DFT results

| Compound | Space group | Theory | Remark | Highest zone-center phonon frequency [cm⁻¹] | experiment |
|---|---|---|---|---|---|
| Nd2Cu2Cd | Cmmm | r2SCAN | without LO-TO splitting | 187 | - |
| CaCuO$_2$ | P4/mmm | PBEsol+U | without LO-TO splitting | 601 | CaCuO2 (infinite-layer, P4/mmm): highest zone-centre phonon 573 cm⁻¹ (film, 300 K, infrared reflectivity) |
| RbAlO$_2$ (rubidium aluminate) | Fd$\bar{3}$m | r2SCAN | has imaginary modes; without LO-TO splitting | 953 | - |
| AgFeO$_6$Si$_2$ | C2/c | r2SCAN+U | without LO-TO splitting | 1034 | - |
| Ca$_4$N$_2$Te | Cmcm | r2SCAN | has imaginary modes; without LO-TO splitting | 504 | - |
| ordered Ba$_{0.5}$Sr$_{0.5}$S | P4/nmm | r2SCAN+rVV10 | without LO-TO splitting | 249 | - |
| La3GaCrS7 | P63 | r2SCAN | has imaginary modes; without LO-TO splitting | 382 | - |
| TlHoTe2 | R-3m | r2SCAN+rVV10 | without LO-TO splitting | 142 | - |